With r2SCAN+rVV10, we obtain for Li2GeTe3 (Imm2) an average volume per atom of 29.7 Å^3/atom. Calculations on a Mg1 Pr2 Sb4(110) slab (P-4m2) with r2SCAN+rVV10 yield a surface energy of 0.84 J m⁻². Calculations on the point defect v_Ag⁰ in Ag1 Ga1 Se3 Zn1 (I-42d) (Ag-rich regime) with r2SCAN+rVV10 yield an E_f of 0.64 eV. Measurements on MnMoO4 (C2/m) find a highest zone-centre phonon of 944 cm⁻¹ (powder, Raman spectroscopy). Calculations on alpha-manganese molybdate with a learned potential, harmonic, on a structure that the potential relaxed and DFT didn't yield a frequency of the softest zone-centre optic mode with a machine-learning interatomic potential (negative when imaginary) of 20 cm-1, a MLIP highest zone-center phonon frequency without the non-analytical correction of 962 cm-1, a minimum phonon frequency over cell-doubling q-points with a machine-learned interatomic potential (negative values denote imaginary frequencies) of -35 cm-1, a largest imaginary phonon frequency from a machine-learning potential (given as negative, 0 if none) of -35 cm-1 and a highest phonon wavenumber calculated with a machine-learning force field of 993 cm-1. Calculations on Ba24 Mn1 O36 Zr5 (P-3) with r2SCAN yield a ρ_calc of 6.07 g/cm^3, an energy relative to competing phases of 51 meV per atom and an E_coh of 5.80 eV/atom. Calculations on Al1 Fe2 Rh2 (R-3m) with r2SCAN yield a bulk modulus B0 of 190 GPa. With r2SCAN, we obtain for a Ge5 Ru3 Y2(101) slab (Ibam) (remark: on (101), next to Ru and Y) an EFS(H2 dissociation, adjacent fragments, r²SCAN) of -1.15 eV. Calculations on an Au2 Ni4 Si7(113) slab (C2/m) (without spin polarization) with r2SCAN yield a surface energy of 1.52 J m⁻². With r2SCAN+rVV10, we obtain for Cu1 S1 Y2 (Cmcm) a G of 40 GPa and an E of 105 GPa. With a fit to the RPA's screening (on r2SCAN's bands), we obtain for Al1 B1 S4 Zn1 (I-4) an inverse screening length μ of 1.29 Å⁻¹. Calculations on Ga4 Sb2 Sn1 Te1 (I-4) with HSE06 yield a computed Eg (direct) of 0.60 eV and a computed SOC-corrected band gap of 0.38 eV. Calculations on Ir2 Mg1 Nd2 (P4/mbm) with r2SCAN yield a ρ_calc of 10.14 g/cm^3, an energy relative to competing phases of 117 meV per atom and a N(EF) of 0.57 per eV per atom. Calculations on calcite-type zinc carbonate with HSE06 yield a net magnetic moment μ of 0.00 Bohr magnetons per atom. Calculations on Ca4V2O9 (P-3c1) with HSE06 yield a computed band gap Eg of 3.65 eV. Calculations on an Al3 Co4 Ge1(001) slab (Pmmm) with r2SCAN yield a r²SCAN adsorption energy of O of -0.973 eV. With r2SCAN+rVV10, we obtain for Cd2 Hg1 S2 Se1 (Cmc21) an E_f of -0.58 eV/atom.